First-principles data

crystal & symmetry & case & experiment & method & remark & result \\
\hline
Zr2GeSiO8 & I-4 & -3% [100] uniaxial strain, lateral dimensions fixed & - & LDA & - & ⟨d_NN⟩ 1.763 angstrom; shortest Zr–neighbor distance in the first coordination shell 2.067 angstrom; maximum distance from Zr to its first-shell neighbors 2.281 angstrom \\
ZrPtS4 & C2/m & - & - & rVV10 & - & formation energy from the elements -0.99 eV atom⁻¹ \\
TiMgO3 & P4mm & - & TiMgO3 (R-3): formation enthalpy = -1570 kJ/mol (298 K, Kubaschewski's thermochemical tables) & WC & doubtful: it includes the strain energy of another functional's geometry & formation energy from the elements -2.89 eV atom⁻¹ \\
SnWS4 & - & sheet & - & rSCAN & - & average DOS within approximately ±0.2 eV of the Fermi level 0.294 states/eV per atom \\